Computed values

According to GFN1-xTB (tight binding), anti-CdI2-type Ti2O (external pressure of 2 GPa) has a density of states within about 0.2 eV of the Fermi energy of 1.980 states/eV per atom and an average v_F of 0.813 10⁵ m/s. According to DFT (PBE), SrCl2 (P42/mnm) has a static dielectric constant of 7. When SrCl2 (fluorite, Fm-3m) is measured, the static permittivity is 9.2 (298 K). At the PET-OMat-S (machine-learned potential) level, hexagonal K3Sb shows a V/N of 44 Å^3/atom. In experiments on it, the volume is 42.02 Å³/atom (diffraction). According to RPBE, Zn2Cd2HgSe5 (P3m1) (remark: doubtful: the gap is so narrow that the bands may be inverted) has a hole eff. mass (directional harmonic avg.) of 0.167 m₀. At the DFT (PBEsol) level, tetragonal ordered PtGe0.5Si0.5 (P4/mmm, #123) (cell parameters taken from Ru2GeSi) (remark: doubtful) shows an average v_F of 10.22 10⁵ m/s. According to PBE+D3, monoclinic Mg2HgZnS4 (Cm, #8) (remark: doubtful: it includes the strain energy of another functional's geometry) has a heat of formation of -1.0 eV per atom. According to DFT (PBE), CaHF (F-43m) has a calculated bandgap energy of 4.7 eV. According to DFT (PBE), monoclinic YSc2InN4 (P2/m, #10) (under uniaxial strain of +1% in the [001] direction) has a longest In bond length in the first coordination shell of 2.449 Å and a mean lateral strain ε_lat of -0.213 %. At the DFT (PBEsol) level, MgCdZn2S4 (P3m1) (+1% biaxial strain in the (0001) plane) shows an energy difference ΔE with respect to the unstrained lattice of 1.524 meV/atom and a half-trace of the in-plane stress tensor (compression negative) of 1.130 GPa. At the DFT (PBE) level, cubic NbW (Pm-3m, #221) (remark: without LO-TO splitting) shows a maximum zone-center phonon frequency (no LO-TO splitting) of 228 cm-1. At the DFT (PBEsol) level, monoclinic Co2PdFe (P2_1/m, #11) shows an average nearest-neighbor distance at the 12-coordinate Fe site of 2.539 Å. At the vdW-DF-cx level, tetragonal LiMg6GaO8 (P4/mmm, #123) (under uniaxial strain of +2% in the [110] direction, other dimensions fixed) (remark: doubtful) shows a hole eff. mass (directional harmonic avg.) of 1.380 m₀.